Computed values

[DFT-PBE] rhombohedral ScBiAl2O6 (space group #146), ε_[1-100] = -1.6%, uniaxial: mean electron mass = 0.64 m_e
[optB88-vdW] orthorhombic HfZr3O8 (space group #65) (remark: doubtful): mean electron mass = 0.86 m_e
[LAK] orthorhombic ScPb2NbO6 (space group #38): mean electron mass = 1.12 m_e
[WC] tetragonal Ba2HfPbO6 (space group #123) (remark: doubtful): mean electron mass = 0.25 m_e
[WC] monoclinic InGa3Al2N6 (space group #8): mean electron mass = 0.18 m_e
[RPBE] tausonite (SrTiO3): mean electron mass = 0.61 m_e; vs measured: electron mass 1.5 mₑ (a cyclotron mass, at a low temperature, by quantum oscillations, on electron-doped single crystals)
[PW91] MgZn4Se3Te2 (space group R3m), on the lattice of MgCd4Se3Te2 (remark: doubtful: the gap is so narrow that the bands may be inverted): mean electron mass = 0.06 m_e
[PBE+D3(BJ)] 2H-PbI2: mean electron mass = 0.32 m_e
[r2SCAN+D3(BJ)] Al4Se3S (space group P3m1), on the lattice of Ga4Se3S: mean electron mass = 0.51 m_e
[r2SCAN+D3(BJ)] hexagonal GaB5N6 (space group #189), -2.4% biaxial strain in (11-20), no Poisson relaxation: mean electron mass = 0.69 m_e
[DFT-PBE] InGaZnO4 (space group R3m), +3% uniaxial strain along [0001]: mean electron mass = 0.19 m_e; vs measured: unstrained InGaZnO4 (amorphous): electron mass 0.34 m_e
[DFT-PBE] orthorhombic NaLiAl2S4 (space group #20): mean electron mass = 0.36 m_e
[DFT-PBEsol] orthorhombic Zr3TiO8 (space group #25) (remark: doubtful): mean electron mass = 2.58 m_e
[RPBE] trigonal ZnS (space group #156), ε_[0001] = -2.4%, uniaxial: mean electron mass = 0.20 m_e; vs measured: unstrained ZnS (phase not stated): electron mass 0.27 m_e
[DFT (LDA)] Ta3N5 (space group Imm2) (remark: doubtful): mean electron mass = 0.42 m_e
[DFT-r2SCAN] rhombohedral In4S3Se3 (space group #155) (remark: doubtful: the gap is so narrow that the bands may be inverted): mean electron mass = 0.05 m_e
[DFT-r2SCAN] orthorhombic AlTaO4 (space group #65): mean electron mass = 0.89 m_e
[DFT-r2SCAN] Ga5PAs4 (space group Cm): mean electron mass = 0.07 m_e
[r2SCAN+rVV10] KCdCO3F (space group P-6m2): mean electron mass = 0.43 m_e
[DFT-PBEsol] cubic RbAlO2 (space group #227), +0.8% isotropic strain within the (111) plane: mean electron mass = 0.38 m_e
[DFT (LDA)] SnSi3O8 (space group C2), +1% uniaxial strain along [001]: mean electron mass = 0.68 m_e
[DFT-PBEsol] rhombohedral BiGaO3 (space group #161), -2.25% biaxial strain in (0001), no Poisson relaxation: mean electron mass = 0.56 m_e
[DFT-PBEsol] MoSSe, free-standing 2D crystal, biaxial in-plane strain ε = +2%: mean electron mass = 0.44 m_e
[DFT-PBEsol] Cs2NaAuCl6 (space group I4/mmm): mean electron mass = 1.73 m_e
[LAK] orthorhombic HfTiO4 (space group #30), -2.4% isotropic strain within the (001) plane (remark: doubtful): mean electron mass = 2.15 m_e
[DFT-r2SCAN] trigonal Cd2HgZnS4 (space group #156), +1.6% biaxial strain in (0001), no Poisson relaxation: mean electron mass = 0.13 m_e
[DFT-PBEsol] rock salt ZnO (space group #225), +1.6% isotropic strain within the (001) plane: mean electron mass = 0.18 m_e; vs measured: unstrained ZnO (hexagonal (C6v), P63mc): electron mass 0.28 m_e (single crystal)
[DFT-PBEsol] rhombohedral InAl4P5 (space group #160), ε_[0001] = +0.5%, uniaxial: mean electron mass = 0.34 m_e
[PBE+D3(BJ)] trigonal InGaAlP3 (space group #156), +2.25% isotropic strain within the (11-20) plane: mean electron mass = 0.10 m_e
[RPBE+D3] BiSb3Te6, free-standing 2D crystal: mean electron mass = 0.10 m_e
[mBJ] rhombohedral Na2TaNbO6 (space group #148) (remark: doubtful): mean electron mass = 0.64 m_e
[PBEsol+D3(BJ)] rhombohedral MgZn4O5 (space group #160): mean electron mass = 0.17 m_e